Simulation summary

| Compound | Space group | System | Functional | Remark | Result | experiment |
|---|---|---|---|---|---|---|
| MnNi6In | P4/mmm | - | SevenNet-l3i5 (machine-learned potential) | - | lowest optical phonon at the zone centre (negative if imaginary) 96.62 cm⁻¹ | - |
| tetragonal NiFeCaSi₂ | I4̄m2 | -1% isotropic strain within the (001) plane | r²SCAN | - | lattice constant a 3.846 Å; lattice constant c 9.999 Å; density 4.734 g/cm³; mean distance to the nearest neighbour 2.412 Å; shortest distance from Si to its first shell of neighbours 2.260 Å; longest distance from Si to its first shell of neighbours 2.624 Å | - |
| trigonal Nb₂CN | P3̄m1 | - | PET-OMat-S (machine-learned potential) | - | volume 11.1 Å³/atom | - |
| orthorhombic AgCuSc₂Te₄ | Ima2 | - | GGA-PBEsol | - | hole mass (harmonic mean over directions) 0.288 m_e | - |
| orthorhombic Rh₅Ta | Cmmm | - | OFR2 | - | density of states within about 0.2 eV of the Fermi level 0.799 states/eV per atom | - |
| CrPt6Al | P4/mmm | - | MACE-MPA-0 (machine-learned potential) | - | energy of formation -0.47 eV/atom | - |
| tetragonal CuNd₂O₄ | I4/mmm | under 1.5 GPa pressure | GGA-PBEsol | - | volume 12.6 Å³/atom | CuNd2O4 (I4/mmm) at ambient pressure: volume = 13.45 Å³/atom (20 K, diffraction) |
| hexagonal Zr₃W₂N₅ | P6̄m2 | - | PET-OMat-S (machine-learned potential) | - | bulk modulus 271 GPa | - |
| monoclinic Nb₂Mg₃O₈ | C2/m | uniaxial [100] strain of -3%, laterally clamped | HSE | - | onset of strong absorption (10 per μm) 6.388 eV; reflectance at 589 nm 10.06 %; refractive index at 589 nm 1.929; extinction coefficient at 589 nm 0.000; refractive index at 193 nm 2.666; extinction coefficient at 193 nm 0.171 | - |
| delafossite PdRhO₂ | - | uniaxially strained by -1.6% along [0001] | SOGGA | - | volume 11.7 Å³/atom | - |
| hexagonal AlPd₃SnNi | P6̄m2 | - | HSE | - | theoretical band gap 0.00 eV | - |
| orthorhombic KCO₂H | Cmcm | -1% isotropic strain within the (100) plane | optPBE-vdW | doubtful | hole mass (harmonic mean over directions) 3.335 m_e | - |